First-principles data

Formula	Space group	Case	Functional	Volume [Å³ per atom]	experimental value
SO2	Aea2	P = 2 GPa	rVV10	15.3	SO2 (Aea2) at ambient pressure: volume 18.45 Å³/atom (143 K, diffraction)
Y3CoZn2	P4/mmm	-	r2SCAN meta-GGA	21.6	-
copper arsenide (Cu4As)	I4/m	+2.4% [110] uniaxial strain	PET-OMAD-S (machine-learned potential)	12.4	-
LaPdNi4	Cmmm	-	r2SCAN meta-GGA	14.9	-